Computed values

BaBe2N2 (I4/mcm), neutral N interstitial, 30-atom cell by DFT (r2SCAN) -> net spin magnetic moment per cell 1 Bohr magnetons, highest spin magnetic moment among all atomic sites 0.302 Bohr magnetons
Ti<sub>2</sub>O<sub>3</sub> (Pbcn) by DFT (r2SCAN) -> volume per atom 10.1 Å^3/atom [measured: Ti2O3 (R-3c): volume = 10.53 Å³/atom (diffraction)]
Au3CuGa2 (Pmmn), (010) surface, 10.7 Å film by GAM -> computed energy band gap 0.00 eV
ordered La<sub>2</sub>FeAl<sub>0.5</sub>Ga<sub>0.5</sub>C (I4/mmm) by DFT (r2SCAN) -> mass per unit volume 5.948 g/cc, mean nearest-neighbour distance 2.491 angstrom, unit cell dimension a 7.673 angstrom, cell length c 7.474 angstrom, Ga–neighbour distance averaged over the 8 closest atoms 3.294 angstrom, Al–neighbour distance averaged over the 8 closest atoms 3.294 angstrom